Computed values

Mg2HfIr3 (No. 65) / DFT-r2SCAN / shear modulus of elasticity 95 GPa / Young's modulus 242 GPa
La24Al7VO48 (No. 8) / DFT-HSE06 / density 5.80 g/cm^3 / formation energy ΔEcp relative to the most competing phases 25 meV per atom
ordered Ba0.5Sr0.5O (No. 166), interstitial C atom / r2SCAN, against HSE06's band edges / donor energy level below the bottom of the conduction band 1.45 eV / energy of the defect's acceptor level (E_VBM = 0) 3.29 eV / deepest defect energy level (above the VBM or below the CBM, whichever is closer) 1.45 eV
(0001) Hf3AlC2 MAX phase surface (No. 194) / DFT-r2SCAN / γ_surf 2.1 J m-2
InGaAl2O6 (C2/c) / DFT-HSE06 / calculated Eg (direct) 3.54 eV
GeSbTe3 (No. 160) / r2SCAN+rVV10 / density 6.36 g/cm^3 / formation energy ΔEcp relative to the most competing phases 45 meV per atom / cohesive energy per atom 2.92 eV/atom / D(EF) 0.52 per eV per atom
KSbO3 (R-3) / a fit to the RPA's screening (on r2SCAN's bands) / inverse screening length μ 1.36 Å⁻¹
CeNiPb (F-43m) / DFT-r2SCAN / net spin moment 0.0 μB/atom
TiTaCu2 (P4/nmm) / DFT-r2SCAN / net spin moment 0.0 μB/atom
RbKTeO4 (Ama2) / DFT-HSE06 / calculated bandgap energy 4.7 eV
RbAg3Al2 (P6/mmm) / DFT-r2SCAN / average volume per atom 22 Å³ per atom
Ti5Al2C3 MAX phase, dilute S dopant / DFT-r2SCAN / C-site substitutional solution enthalpy of S -2.02 eV / heat of solution of sulfur on the carbon sublattice at the solubility limit 1.31 eV / ΔV per S-for-C substitution 7.5 Å3
(111) Mg3Al4Rh(HPO4)4(PO4)4·8H2O surface (No. 1) / DFT-r2SCAN (remark: may be polar) / γ_surf 0.8 J m-2
MnPt5As (No. 123), neutral Mn vacancy defect, Mn-rich growth conditions / DFT-r2SCAN / defect formation energy 3.1 eV
ordered Hf0.5Zr0.5C (No. 166) / DFT-r2SCAN / net spin moment 0.0 μB/atom
(31-2) ScZr4N4 surface (No. 12) / DFT-r2SCAN / γ_surf 1.6 J m-2
gadolinium oxyselenide (No. 164) / DFT-r2SCAN / average volume per atom 18 Å³ per atom [measured: volume = 17.81 Å³/atom (diffraction)]
TbPt2In (P63/mmc), neutral Pt vacancy, Pt-rich / DFT-r2SCAN / defect formation energy 1.8 eV
(111) Dy4Cu3Ga surface (No. 229) / DFT-r2SCAN / γ_surf 1.3 J m-2
LiAg7Cd4Si4Te8Se8 (No. 1) / G0W0 with spin-orbit coupling / calculated bandgap energy 1.5 eV
SrCaMgP2 (No. 36) / r2SCAN+rVV10 / shear modulus of elasticity 34 GPa / Young's modulus 84 GPa
Hf5N2 (No. 15) / DFT-r2SCAN / particle elongation (Gibbs–Wulff construction) 1.1 / equilibrium crystal shape (ECS) flatness 1.02 / percentage of total facet area from the dominant form in the equilibrium morphology 27 % / Wulff-shape surface energy Σγ_hkl A_hkl/ΣA_hkl 2.132 J m-2 / formation energy of a 5 nm nanoparticle -0.880 eV/atom / Wadell sphericity of the Wulff polyhedron 0.94
MgScAlO4 (No. 10) / DFT-HSE06 / average volume per atom 11 Å³ per atom
USc2Ni9 (No. 166) / DFT-r2SCAN / average vacancy-set energy 1.39 eV
(10-12) ZnHf4N3 surface (No. 194) / DFT-r2SCAN / γ_surf 2.1 J m-2
Sr2NdRuO6 (No. 12) / DFT-HSE06 (remark: 4f levels left out) / calculated Eg (direct) 2.58 eV
(001) In3Sn surface (No. 12) / DFT-r2SCAN (remark: on the second side of (001), nearest to In) / Ea(H2O* dissociation, r2SCAN) 1.47 eV / H2O dissociation barrier starting from the gas-phase molecule at the r2SCAN level 1.34 eV / adsorption energy ΔE_ads of H2O dissociated into neighboring fragments, calculated with r2SCAN 0.67 eV / r2SCAN transition-state energy for H2O dissociation 1.343 eV
Cu3Au-type Mn3Sb / DFT-r2SCAN / E_form -0.1 eV/atom
Ba7Sr8MnO16 (C2/m), (111) surface / DFT-r2SCAN / γ_surf 0.5 J m-2
(001) Cs2Zn3S4 surface (No. 72) / DFT-r2SCAN / γ_surf 0.3 J m-2
(102) chalcopyrite In0.5Ga0.5P surface / DFT-r2SCAN / γ_surf 0.8 J m-2
V3B2 (No. 127), interstitial Mg atom / DFT-r2SCAN / net cell magnetic moment change ΔM for one added Mg atom 0.00 μB